According to LDA, TiRhAs [Pnma] has a calculated density of 8.72 g cm⁻³, an energy relative to the most stable decomposition products of -87 meV atom⁻¹ and a D(E_F) of 0.17 per eV per atom.
According to r²SCAN+rVV10, the (1 0 0) face of Ag1 Te3 [No. 229] has a work function φ of 4.6 eV.
At the r2SCAN level, As1 Ga4 P3 [No. 215] shows an E_f of -0.5 eV/atom.
At the r²SCAN+rVV10 level, the (0001) surface of HfBr [R-3m] shows a specific surface energy of 0.1 J m-2.
At the r2SCAN level, M-SmTaO4 shows a static dielectric constant for point-charge screening of 17.8.
According to r2SCAN, CrB-type SrGe [No. 63] has an E_f of -0.7 eV/atom.
At the r²SCAN+rVV10 level, a neutral Zn vacancy in Mo3Zn2N [P4132] shows a total magnetic moment change ΔM upon vacancy formation of 0.00 μ_B.
At the r2SCAN level, Ca1 Cu2 O4 [No. 88] shows a calculated density of 5.02 g cm⁻³ and a crystal binding energy relative to isolated atoms of 4.54 eV/atom.
According to r2SCAN, the (1 1 0) face of Ag2 Cd1 Sc1 [No. 225] has a specific surface energy of 1.1 J m-2.
At the r2SCAN level, the (2 2 -1) face of Ca1 Cu1 Ge2 O6 [No. 15] shows a specific surface energy of 0.9 J m-2.
According to r²SCAN+rVV10, BaIn2Sb4 [Pnma] has a shear modulus of 23 GPa and a Young's modulus of 57 GPa.
Experiment gives Ni1 Sc1 (Pm-3m) a formation enthalpy of -89.3 kJ/mol (give or take 0.024, by direct synthesis calorimetry). At the r2SCAN level, Ni1 Sc1 [No. 221] shows an E_f of -0.5 eV/atom.
At the r2SCAN level, Br3 Ca3 N1 [No. 11] shows a shear modulus of 22 GPa and a Young's modulus of 53 GPa.
At the HSE06 level, Lu2 Mo4 O15 [No. 14] shows a computed minimum direct band gap of 5.01 eV, a computed band gap with SOC of 4.92 eV, a calculated density of 4.88 g cm⁻³ and an energy relative to the most stable decomposition products of 21 meV atom⁻¹.
At the r2SCAN level, the (3 0 1) face of Bi2 La4 Te1 [No. 122] shows a specific surface energy of 0.8 J m-2.
At the r2SCAN level, Zn4Te3S [P-43m] shows a shear modulus of 28 GPa and a Young's modulus of 72 GPa.